First-principles data

LDA run on Bi4S3Te3, sheet, uniaxial strain of +3% in the sheet plane, transverse to the shortest primitive vector (remark: doubtful) finished: electron affinity χ = 4.72 eV
GGA-PBEsol run on MnNiAsBr [P3m1], pressurized to 4 GPa finished: net magnetization = 0.73 μ_B/atom
HSE run on SnO2 [P6222] finished: theoretical direct gap E_g,dir = 3.534 eV [observed: SnO2 (rutile, P42/mnm): band gap 3.5 eV]
HSE06@PBE run on InGa2N3 [Cm], under uniaxial strain of -3% in the [010] direction finished: theoretical band gap = 1.66 eV
GFN1-xTB (tight binding) run on TaMo3S8 [P-6m2], under uniaxial strain of +1.5% in the [0001] direction (remark: doubtful: it relaxed to a cell whose proportions differ from the given one's by over 8%) finished: volume = 17.9 Å³/atom
GGA-PBEsol run on orthorhombic BaTiO3, -1% (010) biaxial strain finished: theoretical band gap = 2.07 eV [observed: unstrained BaTiO3 (tetragonal, P4mm): band gap 3.26 eV (298 K)]
AM05 run on Nb3W3Co6Pt [Cm] (remark: doubtful: it includes the strain energy of another functional's geometry) finished: ΔE_f = -0.20 eV atom⁻¹
HSE06@PBE run on baddeleyite-type TaNO, under uniaxial strain of -1.2% in the [001] direction finished: theoretical band gap = 3.28 eV [observed: unstrained TaNO (P21/c): band gap 2.4 eV (powder, diffuse reflectance)]
r²SCAN run on Hf2N2O [P21/m] finished: ΔE_f = -2.48 eV atom⁻¹
MACE-MPA-0 (machine-learned potential) run on AuAlSe2, sheet, biaxially strained in plane by +1.5% (remark: doubtful: it relaxed to a cell whose proportions differ from the given one's by over 8%; without LO-TO splitting) finished: highest-frequency Γ mode without LO–TO splitting = 344 1/cm
r²SCAN run on MgHf2O5 [Cmcm], -2.4% uniaxial strain along [010] finished: longest Hf–X distance (X = first-shell neighbor) = 2.217 Å, mean lateral strain ε_lat = 0.739 %
GGA-PBE run on Nb2MnCoSb2 [R3m] finished: volume = 17.8 Å³/atom
rigid-ion Morse (force field) run on Li2CoTiO4 [P1], Cm configuration finished: volume = 9.1 Å³/atom
GGA-PBE run on α-cristobalite SiO2 [P41212], +2.4% uniaxial strain along [100] finished: theoretical band gap = 6.05 eV [observed: unstrained SiO2 (amorphous): band gap 9.3 eV (photoconductivity)]
LDA run on Bi3Te2Se [P3m1], under uniaxial strain of -3% in the [1-100] direction finished: volume = 31.1 Å³/atom
LDA run on Mg2Co3Ni3C2 [P4mm] finished: density of electronic states g(E) within roughly 0.2 eV on either side of the Fermi level = 0.675 states/eV per atom
GGA-PBEsol run on Ba2SrWO6 [R-3] finished: ΔE_f = -2.85 eV atom⁻¹
PET-OMat-S (machine-learned potential) run on Ga4SeS3 [Pm] finished: bulk modulus K = 32 GPa
MACE-MPA-0 (machine-learned potential) run on CdCrO4 [I41/amd] finished: volume = 13.9 Å³/atom [observed: CdCrO4 (Cmcm): volume 14.29 Å³/atom (diffraction)]
GGA-PBEsol run on TaWS2Se2, sheet, uniaxially strained in-plane by +1.6%, normal to a shortest lattice vector, remaining dimensions unchanged finished: average nearest-neighbor distance ⟨d_NN⟩ = 2.460 Å, thickness between the outermost atoms = 3.416 Å, minimum distance from W to its nearest neighbors = 2.407 Å, longest W–X distance (X = first-shell neighbor) = 2.557 Å
LDA run on Mo2STe3 [P-3m1] finished: ΔE_f = -0.46 eV atom⁻¹
GGA-PBE run on cubic SrTiO3, -1.6% (001) biaxial strain finished: volume = 12.0 Å³/atom [observed: unstrained SrTiO3 (Pm-3m): volume 11.85 Å³/atom (diffraction)]
LDA run on rorisite (CaFCl) [P4/nmm], +3.6% biaxial strain in the (100) plane finished: electron effective mass m* = 0.52 mₑ
r²SCAN run on Y2Sc3BN6 [P3m1] (remark: doubtful: it includes the strain energy of another functional's geometry) finished: ΔE_f = -1.39 eV atom⁻¹